{"compound": "NaInSn2", "space_group": "P212121", "method": "HSE06", "theoretical least direct gap [eV]": 0.76, "theoretical band gap with spin-orbit coupling [eV]": 0.40}
{"compound": "lithium magnesium nitride", "space_group": "Pnma, no. 62", "observed": "LiMgN (alloy, Fm-3m): band gap = 3.2 eV (photoacoustic spectroscopy)", "method": "r2SCAN+rVV10", "theoretical least direct gap [eV]": 2.93}
{"compound": "Cu2ZnSiSe4", "space_group": "Pmn21", "observed": "smallest direct gap = 2.35 eV (wurtz-stannite, 300 K), band gap = 2.2 eV (wurtz-stannite, 300 K, indirect)", "method": "HSE06", "theoretical least direct gap [eV]": 1.73, "theoretical band gap with spin-orbit coupling [eV]": 1.69}
{"compound": "GaNOZn", "space_group": "Pmc2₁, no. 26", "method": "HSE06", "theoretical least direct gap [eV]": 2.67, "theoretical band gap with spin-orbit coupling [eV]": 2.66}
{"compound": "Ba₇Ca₂Mn₅O₂₀", "space_group": "R-3m, no. 166", "method": "r2SCAN+U", "theoretical least direct gap [eV]": 1.63}
{"compound": "MgPSbSi", "space_group": "I2₁2₁2₁, no. 24", "method": "r2SCAN", "theoretical least direct gap [eV]": 1.05}
{"compound": "CaO₆Si₂Zn clinopyroxene", "method": "HSE06", "theoretical least direct gap [eV]": 6.33, "density [g/cm³]": 3.81, "energy above competing phases [meV/atom]": 33}
{"compound": "Ba₃N₈O₆P₆", "space_group": "P-3, no. 147", "method": "HSE06", "theoretical least direct gap [eV]": 6.13, "theoretical band gap with spin-orbit coupling [eV]": 6.03}
{"compound": "BrCEr₂N₃", "space_group": "Cmmm, no. 65", "method": "HSE06", "remark": "4f levels left out", "theoretical least direct gap [eV]": 3.72, "theoretical band gap with spin-orbit coupling [eV]": 2.88}
{"compound": "Ba3Ir(CN)3", "space_group": "P63/m", "method": "HSE06", "theoretical least direct gap [eV]": 1.72, "theoretical band gap with spin-orbit coupling [eV]": 1.15}
{"compound": "Al₂Cu₂S₃Te", "space_group": "C2, no. 5", "method": "HSE06", "theoretical least direct gap [eV]": 2.39, "theoretical band gap with spin-orbit coupling [eV]": 2.35}
{"compound": "bismuth diselenide", "space_group": "C2/m, no. 12", "method": "HSE06", "theoretical least direct gap [eV]": 1.20}